Computed values

With DFT-r2SCAN, we obtain for Pb₃Cu₂Zn₂P₄ [P3̄m1, #164] a computed Eg of 0.00 eV. With M05-2X, we obtain for C₂H₅N₁₁O₂ [P1̄, #2] (at 4.5 GPa) a computed Eg of 5.94 eV. With HSE12s, we obtain for Ca2LaAuSe4 [Cmmm] a computed Eg of 1.74 eV. With DFT-HSE06, we obtain for Pd₆Cu [C2/m, #12] a computed Eg of 0.00 eV. Calculations on C₃H₉ClPb [P2₁/m, #11] with r²SCANh yield a computed Eg of 4.96 eV. Calculations on SrZnAsH [R3̄m, #166] (with the lattice vectors of CaZnAsH) with DFT-HSE06 yield a computed Eg of 1.32 eV. With DFT (LDA), we obtain for CuMgAlSe₃ [Cm, #8] a computed Eg of 0.59 eV. With r²SCAN+SOC, we obtain for MoPt₃ [Pmmn, #59] a computed Eg of 0.00 eV. Calculations on Al3InN4 [Pm-3m] with LDA (VWN) yield a computed Eg of 1.87 eV. Calculations on Zr₃Pd₂Ni₂Bi₂As₂ [Pm, #6] (with the lattice vectors of Zr₃Pd₂Ni₂Bi₂Sb₂) with TASK yield a computed Eg of 0.00 eV. Calculations on Hf₅Zn₄Al [P4/mmm, #123] with WC yield a computed Eg of 0.00 eV. With DFT-HSE06, we obtain for TaVGe [P6̄2m, #189] a computed Eg of 0.00 eV. Calculations on ZrSn₂S₄Se₂ [Cm, #8] (uniaxial strain ε = +1.6% along [010]) with CAM-B3LYP yield a computed Eg of 3.93 eV. With DFT-HSE06, we obtain for Cs2KRbSe6 [Cm] a computed Eg of 1.79 eV. Calculations on AgCS3 [R-3c] with DFT-HSE06 yield a computed Eg of 0.00 eV. With DFT-r2SCAN, we obtain for an atomically thin sheet of TaSSe (with the lattice vectors of MoSSe) a computed Eg of 0.00 eV. Calculations on ZrSiO₄ [Cmmm, #65] with DFT-PBEsol yield a computed Eg of 1.36 eV. Measurements on ZrSiO4 (I41/amd) find a band gap of 7.1 eV (estimate from synchrotron-excited luminescence spectra). Calculations on BaZnAsF [P4/nmm, #129] with evGW0@PBEsol yield a computed Eg of 1.02 eV. Calculations on an atomically thin sheet of HfSnTeS₃ with DFT-PBEsol yield a computed Eg of 0.00 eV. Calculations on SnBe₃S₃Se [Pmm2, #25] with B3PW91 yield a computed Eg of 1.18 eV. With HSEsol, we obtain for MnCo₂Al₃ [P4/mmm, #123] a computed Eg of 0.00 eV. Calculations on MgNiGaO₄ [Imma, #74] (ε_biax = -0.5% in the (100) plane) with BEEF-vdW yield a computed Eg of 0.00 eV. With HSE12, we obtain for HfZr2Ag [P4/mmm] a computed Eg of 0.00 eV. Calculations on SnPt₄S₁₀ [C2/m, #12] (at 4.5 GPa) with HSE06+D3(BJ) yield a computed Eg of 0.76 eV.